First-principles data

Crystal & Space group & Case & Method & Remark & Result & measured \\
\hline
Ge2SiN4 & #9 & - & PBEsol & - & lattice parameter a 6.731 Å; unit-cell edge length b 9.451 Å; unit cell dimension c 5.789 Å; ρ 5.078 g/cm³; average nearest-neighbour interatomic distance 1.782 Å; conventional unit-cell parameter β 125.4 ° & - \\
Sn3Se4Te2 & #164 & +2% biaxial (0001) strain at constant perpendicular cell length & PBE+D3(BJ) & doubtful: the k-mesh, or the interpolation on it, may be too coarse & electronic DOS in a window of about ±0.2 eV centered on the Fermi energy 0.246 states/eV per atom & - \\
LaCu3Pt2 & #191 & uniaxial [1-100] strain of +1.6% & r2SCAN & - & electronic DOS in a window of about ±0.2 eV centered on the Fermi energy 0.280 states/eV per atom; strain-induced change in total energy 1.695 meV per atom; uniaxial stress (tension positive) 2.036 GPa & - \\
Na2PtO2 & #71 & - & PET-OMAD-S (machine-learned potential) & - & mean atomic volume 14 A^3/atom & volume = 13.71 Å³/atom (diffraction) \\
zinc oxide (ZnO) & - & - & GW (G0W0@PBE) & - & calculated Eg (direct) 2.041 eV & band gap = 3.2 eV (bulk) \\
ε-iron & - & - & PBEsol & - & elastic stiffness constant C13 168.5 GPa; elastic stiffness constant C33 661.6 GPa; elastic stiffness constant C44 185.7 GPa & - \\
Al6PAs3Sb2 & #8 & at p = 2 GPa & PBE & doubtful & directionally averaged hole effective mass (harmonic mean) 0.347 m₀ & - \\
ordered W0.5Mo0.5S0.25Te1.75 & #6 & uniaxial [100] strain of +1% & LDA & - & directionally averaged hole effective mass (harmonic mean) 2.256 m₀ & - \\
ordered Mg0.6Zn0.4O & #166 & - & SevenNet-l3i5+D3(BJ) (machine-learned potential) & - & bulk elastic modulus 161 GPa & - \\
Ga3As2Bi & #119 & - & r2SCAN & - & mean atomic volume 26 A^3/atom & - \\
NbTiS4 & #187 & - & r2SCAN+D3(BJ) & - & lattice parameter a 3.332 Å; unit cell dimension c 12.09 Å; ρ 3.845 g/cm³; average nearest-neighbour interatomic distance 2.453 Å; shortest Ti–neighbor distance in the first coordination shell 2.434 Å; first-shell Ti bond distance (max.) 2.434 Å & - \\
NiAs-type titanium monoantimonide & - & - & PBE & without LO-TO splitting & highest Γ-point phonon frequency 235 cm^-1 & - \\
t-tellurium & - & biaxially strained by -0.5% in the (10-10) plane & HSE06 & - & calculated Eg (direct) 0.369 eV & unstrained Te (P3121): band gap = 0.34 eV (300 K) \\
alpha-gallium arsenate & #152 & - & PBEsol & - & calculated band gap 3.0 eV & - \\
α-quartz silica & #154 & -1.5% biaxial (0001) strain at constant perpendicular cell length & non-SCC DFTB (tight binding) & - & strain-induced change in total energy 1.361 meV per atom; mean biaxial stress (tension positive) -1.229 GPa & - \\
C15 ScAl2 & - & - & vdW-DF-cx & - & formation energy -0.5 eV/atom & formation enthalpy = -141.6 kJ/mol, or -0.4892 eV/atom (reaction calorimetry) \\
Mn6AlSnC2 & #123 & - & LDA & - & formation energy -0.1 eV/atom & - \\
Cs2PbPBr & #65 & - & PW91 & doubtful: it includes the strain energy of another functional's geometry & formation energy -0.6 eV/atom & - \\
SbAsSe2Te & - & atomically thin sheet & HSE06 & doubtful & ionization energy 5.0 eV & - \\
As5SbSe4Te5 & Cm & - & LDA & - & ρ 6.274 g/cm³; average nearest-neighbour interatomic distance 2.711 Å; lattice parameter a 20.49 Å; unit-cell edge length b 3.939 Å; unit cell dimension c 10.45 Å; conventional unit-cell parameter β 114.5 ° & - \\
cadmium (Cd) & #166 & - & PBEsol+D3(BJ) & - & calculated band gap 0.0 eV & Cd (phase not stated): band gap = 0 eV (metallic, no gap) \\
ordered Mg0.25Zn0.75S & #6 & - & PBEsol & - & directionally averaged hole effective mass (harmonic mean) 0.453 m₀ & - \\
Zr3Si3N8 & P-6 & -0.8% biaxial strain in the (0001) plane & PBE & - & mean atomic volume 14 A^3/atom & - \\
B6N5P & #38 & - & PBE+D3(BJ) & - & lattice parameter a 6.677 Å; unit-cell edge length b 2.608 Å; unit cell dimension c 13.79 Å; ρ 2.295 g/cm³; average nearest-neighbour interatomic distance 1.484 Å & - \\